First-principles data

MACE-MPA-0 (machine-learned potential) gives scheelite-type samarium arsenate (uniaxial strain ε = -3.6% along [100]) an energy difference ΔE with respect to the unstrained lattice of 7.588 meV per atom and a uniaxial stress (+ tensile, − compressive) of -5.079 GPa.

GFN1-xTB (tight binding) predicts that SnSi₁₁ [R3] (cell parameters taken from GeSi₁₁) has a bulk elastic modulus of 92 GPa.

rigid-ion Morse (force field) predicts that Zr₂SrBaO₆ [Amm2] ((100) in-plane biaxial strain of +2.4%) (remark: doubtful) has an energy difference ΔE with respect to the unstrained lattice of 20.69 meV per atom and an average in-plane normal stress (+ tensile, − compressive) of 8.863 GPa.

LAK predicts that rutile tin dioxide has a theoretical bandgap energy of 1.9 eV. As measured, it has a band gap of 3.8 eV (rutile, powder, UV-vis-NIR diffuse reflectance).